{"formula": "Nb2Cr3", "sg": "I4/mmm", "xc": "SevenNet-0 (machine-learned potential)", "average volume per atom [A^3/atom]": 14.2}
{"formula": "cubic Ca6SnSiNF", "sg": "F-43m", "xc": "PBEsol", "E_form [eV atom⁻¹]": -1.24}
{"formula": "Y6Al3O2", "sg": "I4/mmm", "xc": "PBEsol", "remark": "without LO-TO splitting", "ω_max(Γ) [cm⁻¹]": 344}
{"formula": "orthorhombic hydrogen chloride", "sg": "Pnma", "case": "at 3 GPa", "xc": "r2SCAN+D3(BJ)", "conduction-band effective mass [m_e]": 0.65}
{"formula": "tetragonal La2InO2", "sg": "I4/mmm", "case": "+1.6% biaxial strain in the (001) plane, other dimensions held", "xc": "HSEsol", "computed band gap [eV]": 0.00}
{"formula": "orthorhombic Ta5WSi8", "sg": "Amm2", "xc": "PET-OMAD-S (machine-learned potential)", "lowest zone-centre optic mode frequency (negative when imaginary) [cm⁻¹]": 95.51}
{"formula": "tetragonal Ti3Ag2Al", "sg": "P4/mmm", "xc": "r2SCAN+rVV10", "average volume per atom [A^3/atom]": 16.3}
{"formula": "NbSn2S3Te2Se", "sg": "Cm", "xc": "LDA", "average DOS within approximately ±0.2 eV of the Fermi level [states/eV per atom]": 0.357}
{"formula": "FeGe2F6", "sg": "P-1", "case": "-2% biaxial strain in the (001) plane", "xc": "PBEsol+DMFT", "maximum dynamically screened moment of a d shell in the paramagnetic state [μ_B]": 3.914, "largest instantaneous d-shell moment m_inst [μ_B]": 3.925}
{"formula": "triclinic NaZn2AlSe4", "sg": "P1", "xc": "N12", "average volume per atom [A^3/atom]": 24.3}
{"formula": "triclinic C9H5N", "sg": "P-1", "case": "at 2 GPa", "xc": "HSE06+D3(BJ)", "computed band gap [eV]": 3.70}
{"formula": "ZrTa2Fe3", "sg": "P4/mmm", "xc": "HSE06", "computed band gap [eV]": 0.00}
{"formula": "monoclinic LiLa2RuO6", "sg": "C2/m", "case": "-3.6% biaxial strain in the (001) plane", "xc": "HLE16", "net magnetization [μB per atom]": 0.30}
{"formula": "Ba2LaTaO6", "sg": "C2/m", "case": "+1% uniaxial strain along [100]", "xc": "PBEsol", "total energy per atom referenced to zero strain [meV per atom]": 0.682, "axial stress under uniaxial loading (tensile positive) [GPa]": 1.522}
{"formula": "trigonal Ba3SrTaNbO9", "sg": "P3m1", "case": "+1% biaxial strain in the (0001) plane", "xc": "GW (G0W0@HSE06)", "computed band gap [eV]": 5.26}
{"formula": "triclinic Cr4Al11", "sg": "P-1", "case": "+2.4% uniaxial strain along [100]", "xc": "TM", "computed band gap [eV]": 0.00}
{"formula": "Co3Zn", "sg": "R-3m", "xc": "PBEsol", "average DOS within approximately ±0.2 eV of the Fermi level [states/eV per atom]": 1.033, "Fermi velocity averaged over the Fermi surface [10⁵ m/s]": 2.881, "DOS spin polarization near EF [%]": -60.29, "maximum site-projected spin moment [μ_B]": 1.583, "E_MAE (easy axis > 0) [meV per atom]": 0.054, "magnetocrystalline anisotropy constant K (K > 0 for an easy axis) [MJ/m³]": 0.797}
{"formula": "rhombohedral Rb3SbSeTe3", "sg": "R3m", "xc": "LDA", "computed band gap [eV]": 0.47}
{"formula": "rocksalt gallium(III) antimonide", "experiment": "GaSb (zincblende, F-43m): band gap = 0.81 eV (4 K)", "xc": "HSEsol+SOC", "computed band gap [eV]": 0.00}
{"formula": "TiTa2NiSi4", "sg": "Pmm2", "case": "at 3 GPa", "xc": "PBEsol", "average volume per atom [A^3/atom]": 14.0}
{"formula": "rhombohedral Y3Lu3Zn2N2", "sg": "R-3m", "xc": "PBEsol", "E_form [eV atom⁻¹]": -0.86}
{"formula": "tetragonal CuGe4Se3Te2", "sg": "I4mm", "xc": "PBEsol", "average DOS within approximately ±0.2 eV of the Fermi level [states/eV per atom]": 0.402}
{"formula": "tetragonal Au4Zn4Ge", "sg": "I4/mmm", "xc": "HSE06", "average DOS within approximately ±0.2 eV of the Fermi level [states/eV per atom]": 0.247}
{"formula": "orthorhombic CoAu4Cu3", "sg": "Pmmm", "xc": "HSE06", "remark": "doubtful: the cell isn't fully relaxed", "computed band gap [eV]": 0.00}